First-principles data

GGA-PBEsol predicts that trigonal As2Ga2InSb in P3m1, No. 156 (remark: without LO-TO splitting) has a maximum zone-center phonon frequency (no LO-TO splitting) of 245 1/cm. GGA-PBEsol predicts that tetragonal CuNaS in P4/nmm, No. 129 (remark: without LO-TO splitting) has a maximum zone-center phonon frequency (no LO-TO splitting) of 269 1/cm. MACE-MPA-0 (machine-learned potential) predicts that tetragonal HfNbO4 in I-4m2, No. 119 (remark: without LO-TO splitting) has a maximum zone-center phonon frequency (no LO-TO splitting) of 452 1/cm. MACE-MPA-0 (machine-learned potential) predicts that monoclinic Ge3Ni3PtSi in Pm, No. 6 (remark: without LO-TO splitting) has a maximum zone-center phonon frequency (no LO-TO splitting) of 351 1/cm. SevenNet-0 (machine-learned potential) predicts that HgBe3S2Se2 in P3m1 (remark: without LO-TO splitting) has a maximum zone-center phonon frequency (no LO-TO splitting) of 599 1/cm. rVV10 gives rhombohedral C in R-3m, No. 166 (remark: without LO-TO splitting) a maximum zone-center phonon frequency (no LO-TO splitting) of 1563 1/cm. Experimentally, C (diamond, Fd-3m) has a highest zone-centre phonon of 1332 cm⁻¹ (single crystal, T2g, Raman). PET-OMAD-S (machine-learned potential) predicts that AlB2-type B2Mo (under biaxial strain of -3% in the (0001) plane) (remark: without LO-TO splitting) has a maximum zone-center phonon frequency (no LO-TO splitting) of 980 1/cm. MACE-MPA-0 (machine-learned potential) predicts that trigonal O2Sn in P3221, No. 154 (cell parameters taken from TiO2) (remark: without LO-TO splitting) has a maximum zone-center phonon frequency (no LO-TO splitting) of 670 1/cm. Experiment gives unstrained O2Sn (P42/mnm) a highest zone-centre phonon of 781 cm⁻¹ (Raman). MACE-MPA-0 (machine-learned potential) gives monoclinic HfO6SnSr2 in C2/m, No. 12 (remark: without LO-TO splitting) a maximum zone-center phonon frequency (no LO-TO splitting) of 734 1/cm. GGA-PBE gives tetragonal HINaRb in P4mm, No. 99 (remark: without LO-TO splitting) a maximum zone-center phonon frequency (no LO-TO splitting) of 749 1/cm. GGA-PBE gives Ag4V2O7 in P-3m1 (remark: without LO-TO splitting) a maximum zone-center phonon frequency (no LO-TO splitting) of 867 1/cm. GGA-PBEsol gives tetragonal K2NbO6Ta in P4/mmm, No. 123 (under biaxial strain of +1% in the (110) plane) (remark: without LO-TO splitting) a maximum zone-center phonon frequency (no LO-TO splitting) of 779 1/cm. MACE-MPA-0 (machine-learned potential) predicts that cubic Al2LaO6Y in Fm-3m, No. 225 (remark: without LO-TO splitting) has a maximum zone-center phonon frequency (no LO-TO splitting) of 793 1/cm. PET-OMAD-S (machine-learned potential) gives rhombohedral CSTa2 in R-3m, No. 166 (under biaxial strain of -1.2% in the (10-10) plane) (remark: without LO-TO splitting) a maximum zone-center phonon frequency (no LO-TO splitting) of 704 1/cm. revPBE+D3(BJ) predicts that monoclinic InS in C2/m, No. 12 ((001) in-plane biaxial strain of +1%, no out-of-plane cell relaxation) (remark: without LO-TO splitting) has a maximum zone-center phonon frequency (no LO-TO splitting) of 291 1/cm. Experimentally, unstrained InS (Pnnm) has a highest zone-centre phonon of 317.6 cm⁻¹ (single crystal, 300 K, Raman scattering). MACE-MPA-0 (machine-learned potential) gives tetragonal Ni3RuSi8 in P4/mmm, No. 123 (remark: without LO-TO splitting) a maximum zone-center phonon frequency (no LO-TO splitting) of 337 1/cm.